When a neutral Hf-on-Zr antisite defect (site 1 of 3) in HfZr3C3N (space group #160) (32 atoms/cell) is calculated with DFT-PBEsol, the density of states within about 0.4 eV of the Fermi level is 0.182 states/eV per atom. We ran HSE06@PBE on the (100) surface of MgNb2O6 (space group #113) (9.5-Å-thick slab) and found that its calculated smallest direct gap is 5.058 eV. Experiment gives bulk MgNb2O6 (Pbcn) an optical gap of 4.2 eV (single crystal, 15 K, optical absorption edge). When the (10-10) surface of MgCd2Se3 (space group P63mc) (3.8 Å film) is calculated with HSE06@PBE, the calculated band gap is 2.84 eV. We ran DFT-PBE on Sr2CuO3 (space group Immm) and found that its lattice constant a is 3.552 Å, its lattice constant b is 3.976 Å and its lattice constant c is 12.71 Å. Experiment gives it a = 12.72, b = 3.904, c = 3.496 Å (orthorhombic chain cuprate, powder X-ray diffraction, on the paper's own axes). When an atomically thin sheet of BiInSe3 (space group #160) (layer count 1) is calculated with MACE-MPA-0+D3(BJ) (machine-learned potential), the energy of formation is -0.43 eV/atom. We ran WC on the (0001) surface of β-Ge3N4 (space group #176) (7.7-Å-thick slab) and found that its ionization energy is 5.79 eV. When the (11-20) surface of HfMoN2 (space group #187) (8.9-Å-thick slab) is calculated with DFT-PBE, the work function is 3.98 eV. We ran DFT (LDA) on an atomically thin sheet of 4H-SnS2 (layer count 3) and found that its cleavage energy is 0.21 J/m2. We ran DFT-PBEsol on the (11-20) surface of TiHfCN (space group #160) (9.4-Å-thick slab) and found that its mean distance to the nearest neighbour is 2.087 Å, its distance between the film's outermost nuclei is 7.827 Å and its shortest distance between two atoms is 1.990 Å. When the (11-20) surface of rosiaite-type CaSb2O6 (7.9-Å-thick slab) is calculated with PBE+D3, the ionization energy is 7.13 eV. When the (10-10) surface of NiAs-type SnCu (space group #194) (10.7-Å-thick slab) is calculated with DFT-r2SCAN, the surface energy is 0.88 J/m2. We ran DFT-PBE on the (100) surface of RuNiAl3 (space group #107) (6.1-Å-thick slab) and found that its work function is 4.10 eV.